{"compound": "Pt5S4I2", "space_group": "Immm, no. 71", "method": "rev-vdW-DF2", "volume [Å³/atom]": 22}
{"compound": "NbMnF6", "space_group": "P-1, no. 2", "measured": "NbMnF6 (R-3): volume 15.07 Å³/atom (4 K, diffraction)", "method": "DFT-r2SCAN", "volume [Å³/atom]": 15}
{"compound": "ZnNaAs", "space_group": "P4/nmm, no. 129", "method": "HSEsol", "volume [Å³/atom]": 20}
{"compound": "CdInAsS", "space_group": "R3m", "method": "DFT-r2SCAN", "volume [Å³/atom]": 27}
{"compound": "Be3Sc2O9B2", "space_group": "P3, no. 143", "method": "DFT-r2SCAN", "volume [Å³/atom]": 9}
{"compound": "ThNaKF6", "space_group": "P-3, no. 147", "measured": "volume 15.10 Å³/atom (diffraction)", "method": "DFT-PBE", "volume [Å³/atom]": 16}
{"compound": "Ni3Gd2B3C2", "space_group": "P4/nmm, no. 129", "method": "DFT-r2SCAN", "volume [Å³/atom]": 11}
{"compound": "Tb2TaB6", "space_group": "P6/mmm", "method": "DFT-PBE", "volume [Å³/atom]": 11}
{"compound": "NiMnS2", "space_group": "Pna21", "method": "r2SCAN+rVV10", "volume [Å³/atom]": 19}
{"compound": "GdCa3Sb3", "space_group": "P213, no. 198", "method": "DFT-r2SCAN", "volume [Å³/atom]": 30}
{"compound": "MoK3Cl5", "space_group": "Cmcm, no. 63", "method": "r2SCAN+U+rVV10", "volume [Å³/atom]": 27}
{"compound": "Pt6CaB3", "space_group": "P-6m2, no. 187", "method": "DFT-r2SCAN", "volume [Å³/atom]": 16}
{"compound": "Fe2LiF6", "space_group": "C2, no. 5", "measured": "Fe2LiF6 (P42nm): volume 11.34 Å³/atom (diffraction)", "method": "DFT-r2SCAN", "volume [Å³/atom]": 11}
{"compound": "Ba2NiTaO6", "space_group": "Fm-3m", "method": "r2SCAN+U", "volume [Å³/atom]": 13}
{"compound": "Fe3Na5O8", "space_group": "Cmm2, no. 35", "method": "r2SCAN+U", "volume [Å³/atom]": 11}
{"compound": "Ni3Ba3O8", "space_group": "P-3m1, no. 164", "method": "r2SCAN+U", "volume [Å³/atom]": 15}